r2SCAN meta-GGA gives trigonal CuHLiPd₂ in P3m1 a volume of 11.5 Å^3/atom.
r²SCAN+rVV10 gives tetragonal Cl₂Li in P4₂/mnm a net spin moment of 0.33 μB/atom.
r2SCAN meta-GGA predicts that CdTe (cadmium telluride) has a volume of 35.2 Å^3/atom. In experiments on it, the volume is 34.01 Å³/atom (diffraction).
an optimally tuned hybrid (PBE-based, with a spin-orbit correction) predicts that BaPbCl4 in I41/amd has a calculated band gap indirectness (E_dir − Eg) from the optimally tuned hybrid of 0.23 eV.